DFT results

We ran DFT (LDA) on Li2TaNbN4 (C2/m) (remark: doubtful) and found that its mean electron effective mass is 0.48 m_e.
We ran DFT-PBE on InSc3N4 (Pmm2) (under +2% of biaxial strain in the (001) plane ({10-10} on the underlying hexagonal axes)) and found that its theoretical widest gap near the Fermi level is 1.349 eV and its theoretical gap between filled and empty levels is 1.349 eV.
We ran DFT-PBE on $\mathrm{v_{Sc}}^{×}$ (site 1 of 3) in trigonal Sc$_2$AlN$_3$ (P-3m1) (48-atom cell) (remark: doubtful: the moment doesn't fit the electron count, so bands are partly filled on this k-mesh) and found that its net spin moment of the cell is 1.165 μB and its largest spin moment on one atom is 0.179 μB.
When $\mathrm{v_{Si}}^{×}$ in zincblende SiSn (32-atom cell) is calculated with DFT-r2SCAN (remark: doubtful: the moment doesn't fit the electron count, so bands are partly filled on this k-mesh), the theoretical gap between filled and empty levels is 0.000 eV.
We ran PET-MAD-S 1.6 (machine-learned potential) on monoclinic SnGe$_3$Te$_4$ (Cm) and found that its volume is 29 Å³/atom.
When tetragonal HfN (I4/mmm) (under -1% of biaxial strain in the (001) plane) is calculated with DFT-PBE, the density of states within about 0.4 eV of the Fermi level is 0.280 states/eV per atom.
We ran SevenNet-l3i5+D3(BJ) (machine-learned potential) on $\mathrm{F_{O}}$ in tetragonal LaOCl (1 in 8) and found that its substitution energy is 0.8 eV.
We ran DFT-PBEsol on $\mathrm{Br_{O}}$ (2-fold site) in orthorhombic TiO$_2$ (Pnma) (1 in 16) and found that its theoretical widest gap near the Fermi level is 2.840 eV and its theoretical gap between filled and empty levels is 0.000 eV. When undoped TiO2 (anatase, I41/amd) is measured, the band gap is 3.2 eV.
We ran PBE+D3(BJ) on monoclinic Ta$_2$Mo$_2$S$_5$Se$_3$ (Pm) and found that its volume is 19 Å³/atom.
When N substituting for O (4-fold site) in monoclinic ZrO2 (P21/c) (6.25% N) is calculated with DFT-PBE, the theoretical widest gap near the Fermi level is 2.793 eV and the theoretical gap between filled and empty levels is 0.449 eV. Measurements on undoped ZrO2 (P21/c) find a band gap of 5.5 eV.
We ran PET-OMat-S (machine-learned potential) on orthorhombic NiGe and found that its volume is 14 Å³/atom. In experiments on NiGe (Pnma), the volume is 13.40 Å³/atom (diffraction).
When tetragonal Na$_2$SbPN$_4$ (I-4) is calculated with HSE06@PBE, the theoretical band gap is 3.6 eV.
When orthorhombic PtPdSi$_2$ (Pmn2$_1$) is calculated with DFT-PBE, the density of states within about 0.4 eV of the Fermi level is 0.252 states/eV per atom.
When the (11-20) surface of PdPtSbSn (P3m1) (4.1 Å film) is calculated with DFT-PBE, the density of states within about 0.2 eV of the Fermi level is 0.300 states/eV per atom.
We ran PBE0@PBE on a (11-20) slab of rhombohedral Al$_2$O$_3$ (R-3) (9.6 Å film) and found that its theoretical band gap is 6.2 eV. When bulk Al2O3 (phase not stated) is measured, the band gap is 8.8 eV (direct).
When the (110) surface of MgCuSn (F-43m) (6.5 Å film) is calculated with DFT-PBEsol, the work function is 4.2 eV.